HSE run on InGaP2 (P3m1), (11-20) surface, 6.0 Å film finished: EA = 4.2 eV
PET-OMat-S (machine-learned potential) run on SnPbSi₄Ge₆ (#1) finished: E_f = 0.1 eV per atom
PBE+D3(BJ) run on VSe2 (P-3m1), sheet, 3 layers (remark: not the ground state) finished: D(E) averaged from about 0.2 eV below to about 0.2 eV above E_F = 0.703 states/eV per atom, spin polarisation in the vicinity of the Fermi level = -2.80 %, maximum spin magnetic moment on a single atom = 0.390 μ_B
r²SCAN run on CsBiMo₂O₈ (#164) finished: mean atomic volume = 22 Å³ per atom
MACE-MPA-0 (machine-learned potential) run on Ge₂Sb₂Te₅ (#8), (0 1 0) facet, 9.2 Å thick layer finished: γ_surf = 0.1 J m-2
PET-OMat-S (machine-learned potential) run on Ge-I finished: mean atomic volume = 24 Å³ per atom; vs measured: volume 22.64 Å³/atom (298 K, diffraction)
GGA-PBEsol run on Al2InGaN3As (Amm2) (remark: doubtful: the k-mesh, or the interpolation on it, may be too coarse) finished: D(E) averaged from about 0.4 eV below to about 0.4 eV above E_F = 0.085 states/eV per atom
GGA-PBEsol run on Co₂ZnSn (#123), (1 1 0) facet, 6.4 Å thick layer finished: D(E) averaged from about 0.2 eV below to about 0.2 eV above E_F = 1.065 states/eV per atom
GGA-PBE run on ZrTi3O8 (Cmmm), (100) surface, 9.9 Å film finished: EA = 5.8 eV
GGA-PBEsol run on anti-CdI2-type Ag₂F, (112̄0) facet, 5.9 Å thick layer finished: γ_surf = 0.8 J m-2
HSE06@PBE run on Al₂PAs (#156), (112̄0) facet, 9.9 Å thick layer finished: ionization potential = 6.0 eV
GGA-PBEsol run on W₂S₃Se (#8), isolated sheet, 1-layer finished: direction-averaged hole mass m_h (harmonic mean) = 0.447 m_e
PBE+D3(BJ) run on Ta₂MoWO₁₁ (#160) (remark: doubtful) finished: direction-averaged hole mass m_h (harmonic mean) = 2.420 m_e
GGA-PBEsol run on CdCl₂ (#166), isolated sheet, number of layers: 3 finished: computed bandgap energy = 3.6 eV; vs measured: bulk CdCl2 (R-3m): band gap 6.4 eV (single crystal, near-normal-incidence reflectance)
GGA-PBEsol run on Li₂AgAl (#216), zinc substitutional on aluminum (Zn_Al), 1 out of 8 finished: D(E) averaged from about 0.4 eV below to about 0.4 eV above E_F = 0.331 states/eV per atom
GGA-PBE run on AgCuAl (#160), (112̄0) facet, 4.3 Å thick layer finished: computed bandgap energy = 0.0 eV
GGA-PBEsol run on InGaS₂, isolated sheet (remark: doubtful: the cell and its end members may not have kept one structure) finished: ΔE_mix vs. isostructural 2D InS and 2D GaS = 8.650 meV atom⁻¹
GGA-PBEsol run on Ta₂C (#166), (112̄0) facet, 6.2 Å thick layer finished: ⟨d_NN⟩ = 2.103 Å, vertical distance between the film's topmost and bottommost nuclei = 4.535 Å, minimum interatomic distance = 2.074 Å
GFN1-xTB (tight binding) run on InAl₃As₃P (#8) finished: highest phonon frequency at q = 0 for the cell used in the calculation = 425.3 cm-1
MACE-MPA-0 (machine-learned potential) run on HfGeO4 (Cmmm), (100) surface, 6.5 Å film finished: γ_surf = 0.5 J m-2
mBJ run on HfSe₂ (#164), phosphorus substitutional on selenium (P_Se), doped with 12.5% phosphorus and biaxially strained by -3% in the (0001) plane finished: computed largest energy gap near the Fermi level = 0.291 eV, computed ε(lowest unoccupied) − ε(highest occupied) = 0.000 eV; vs measured: undoped HfSe2 (CdI2 type, P-3m1): band gap 1.13 eV (indirect, optical absorption)
GGA-PBE run on L12 MnPt₃ (#221), (1 1 1) facet, 8.9 Å thick layer finished: magnetic moment = 1.1 Bohr magnetons per atom
DFT-LDA run on Ti₂Sn₂MoSe₁₀ (#5), isolated sheet, number of layers: 2 (remark: doubtful: the cells may differ in a second way, such as a distortion that only some of them made, so their differences needn't come from the stated change) finished: work function = 5.6 eV
DFT-LDA run on PtO₂ (#186), isolated sheet, 1-layer finished: EA = 5.7 eV